SSeSn [Pmn2$_1$], nanosheet, 2-layer-thick film by PBE+D3(BJ) -> average nearest-neighbor distance 2.627 Å, geometric thickness (center to center of the outermost atoms) 9.213 Å, average interlayer distance d 5.970 Å
AsPTa (100) surface [C2/m], 12.0 Å thick film by GGA-PBE -> work function 4.7 eV
CNTi$_4$ (100) surface [Cmmm], 3.5 Å thick film by r2SCAN meta-GGA -> near-Fermi-level density of states (DOS, window half-width ≈ 0.2 eV) 0.956 states/eV per atom
Rb2ClI [P4/mmm], (110) surface, 8.8 Å film by r2SCAN meta-GGA -> average nearest-neighbor distance 3.472 Å, z$_{max}$ − z$_{min}$ of the slab's atomic positions 6.547 Å, minimum atomic pair distance r$_{min}$ 3.304 Å
Al3GaPAs2Sb [Cm] by GGA-PBE -> average electron effective mass 0.11 m0
FeSe (iron selenide) [P4/nmm], nanosheet, layer count 1 by RPBE (remark: doubtful) -> work function 4.2 eV; vs lab value: FeSe (P4/nmm): work function = 5.05 eV (on the (001) face, by laser photoemission, on a cleaved crystal)
BN (boron nitride) [Fmm2], nanosheet, 2-layer-thick film by rev-vdW-DF2 -> average nearest-neighbor distance 1.450 Å, geometric thickness (center to center of the outermost atoms) 3.340 Å, average interlayer distance d 3.339 Å
rock-salt SrO [Fm-3m] by GGA-PBE -> theoretical minimum direct band gap 3.340 eV; vs lab value: smallest direct gap = 5.79 eV (NaCl structure, 2 K, at X)
Al$_3$NbTi$_2$ (10-10) surface [P-3m1], 3.9 Å thick film by MACE-MPA-0 (machine-learned potential) -> γ$_{surf}$ 1.7 J/m²
RuIr [P-6m2], (11-20) surface, 8.1 Å film by SevenNet-0 (machine-learned potential) -> γ$_{surf}$ 2.9 J/m²
ScInGa2O6 [R3], neutral Ga vacancy (site 2 of 2), 40-atom cell, from the pure elements by MACE-MPA-0 (machine-learned potential) -> formation enthalpy 7.7 eV
β-GaInO$_3$, zinc incorporated on the gallium sublattice, 25% Zn substitution by GGA-PBEsol -> cell length a 13.11 Å, unit-cell parameter b 3.255 Å, c 5.992 Å, ⟨d⟩ from the doped site to its 4 NNs 1.931 Å, per-atom volume change ΔV/V$_0$ 1.147 %
MgSiN$_2$ (magnesium silicon nitride) [P3m1], (11-20) surface plane, 4.6 Å thick film by GGA-PBEsol -> γ$_{surf}$ 1.4 J/m²
Cd4SSeTe2 [R3m], neutral Cd interstitial, 32-atom cell by GGA-PBE (remark: doubtful) -> total magnetization of the cell 0.210 μ_B, largest local magnetic moment (spin contribution) 0.089 μ_B
C$_6$Ta$_5$Zr [P-3m1], neutral vacancy on the tantalum sublattice (site 2 of 3), 36-atom simulation cell by r2SCAN meta-GGA -> near-Fermi-level density of states (DOS, window half-width ≈ 0.4 eV) 0.249 states/eV per atom
CHf$_2$N [R-3m], molybdenum incorporated on the hafnium sublattice (next to 3 C and 3 N), biaxial ε$_∥$ = -0.5% in (0001) ({111} in cubic indices), 1/16 substitution by GGA-PBEsol -> near-Fermi-level density of states (DOS, window half-width ≈ 0.4 eV) 0.260 states/eV per atom